Computed values

DFT (PBEsol) run on pyrite-type PtBi2 (Pa-3) finished: compression modulus = 96 GPa
DFT (PBEsol) run on CrSn2 (No. 180) (remark: not the ground state) finished: cell volume per atom = 19.7 Å^3/atom; vs measured: CrSn2 (Fddd): volume = 19.68 Å³/atom (diffraction)
r2SCAN meta-GGA run on Rh2ZnIn (No. 123), on the lattice of Rh2ZnAl (remark: without LO-TO splitting) finished: maximum zone-center phonon frequency (no LO-TO splitting) = 262 cm⁻¹
DFT-LDA run on InGaP2O8 (C2) finished: electron effective mass = 0.56 m_e
vdW-DF3-opt1 run on SrTiPt2In (No. 119) finished: D(E) averaged from about 0.2 eV below to about 0.2 eV above EF = 1.046 states/eV per atom
HSE03 run on ScNbSi (No. 129) finished: cell volume per atom = 18.5 Å^3/atom
r²SCAN+SOC run on B2 NiMn (Pm-3m), +1.5% uniaxial strain along [001] finished: D(E) averaged from about 0.2 eV below to about 0.2 eV above EF = 0.508 states/eV per atom, largest local magnetic moment (spin contribution) = 3.846 μ_B, magnitude of the largest atomic orbital magnetic moment = 0.048 μ_B
optB86b-vdW run on full-Heusler MnRh2Sb (Fm-3m) finished: lowest q = 0 optical phonon frequency ν_opt (minus sign if imaginary) = 79.26 cm⁻¹
rVV10 run on H2InBr5 (No. 1) (remark: without LO-TO splitting) finished: maximum zone-center phonon frequency (no LO-TO splitting) = 2222 cm⁻¹
DFT (PBEsol) run on Pd3Rh (Pm-3m), on the lattice of Pd3Ag (remark: without LO-TO splitting) finished: maximum zone-center phonon frequency (no LO-TO splitting) = 206 cm⁻¹
r2SCAN meta-GGA run on Nb2AgC (No. 166) finished: D(E) averaged from about 0.2 eV below to about 0.2 eV above EF = 0.479 states/eV per atom, average band velocity magnitude at EF = 4.646 10⁵ m/s
PET-OMat-S (machine-learned potential) run on Sc2MoZn5 (No. 107) (remark: without LO-TO splitting) finished: maximum zone-center phonon frequency (no LO-TO splitting) = 263 cm⁻¹